| Crystal | Symmetry | System | Theory | Remark | Result | measured |
|---|---|---|---|---|---|---|
| monoclinic CdGe2O2Cl2 | #12 | - | HSE06 | - | calculated band-gap energy 3.29 eV | - |
| tetragonal BeMgO2 | #122 | - | PBEsol | - | V/N 9.1 Å³/atom | - |
| RbKSc2P2O | I4mm | - | PBEsol | - | D(E) averaged from about 0.2 eV below to about 0.2 eV above EF 0.202 states/eV per atom | - |
| Gd4PtHg2Ga | Pmmm | -1.5% uniaxial strain along [010] | HISS | - | V/N 24.5 Å³/atom | - |
| InAlCl6 | C2 | +1.5% uniaxial strain along [100] | DD-PBE0 | - | calculated band-gap energy 6.57 eV | - |
| Au2GaSn2 | Cmc21 | - | r²SCAN | - | V/N 24.1 Å³/atom | - |
| cubic ZrPdAuPb | #216 | - | r²SCAN | - | D(E) averaged from about 0.2 eV below to about 0.2 eV above EF 0.386 states/eV per atom; average vF 7.258 10⁵ m/s | - |
| tetragonal WCo2Pt | #123 | - | PBEsol | - | V/N 12.5 Å³/atom | - |
| Ag4InGaB2S8 | C2 | - | AM05 | - | hole effective mass mh* harmonically averaged over directions 0.864 m_0 | - |
| monoclinic ZrS3 (zirconium trisulfide) | #11 | +4.5% [001]/[010] shear strain | SCAN+rVV10 | - | hole effective mass mh* harmonically averaged over directions 0.747 m_0; E_strain 2.392 meV/atom; σ_shear 0.704 GPa | unstrained ZrS3 (P21/m): hole mass 0.87 m_e (along b, nano-ARPES) |
| orthorhombic HZnOF | #31 | - | r²SCAN | - | ΔEf -1.82 eV/atom | - |
| cubic Zr6CuSn | #200 | - | PBEsol | - | D(E) averaged from about 0.2 eV below to about 0.2 eV above EF 0.686 states/eV per atom; Voigt–Reuss–Hill shear modulus 57.71 GPa; VRH Young's modulus 147.6 GPa; single-crystal elastic constant C11 218.0 GPa; single-crystal elastic constant C12 57.77 GPa; single-crystal elastic constant C44 46.23 GPa | - |
| Ca2Al2Te5 | P-3m1 | - | PBEsol+D3(BJ) | doubtful | average electron effective mass 0.15 m_0 | - |
| MgS | F-43m | - | LDA | - | ΔEf -1.51 eV/atom | MgS (Fm-3m): formation enthalpy -346 kJ/mol (298.15 K) |
| KHSeO3 | P-1 | - | LDA | doubtful | hole effective mass mh* harmonically averaged over directions 2.376 m_0 | - |
| triclinic In2AlGaSe6 | #1 | under uniaxial strain of +2.25% in the [001] direction | PBEsol0 | - | calculated band-gap energy 2.52 eV | - |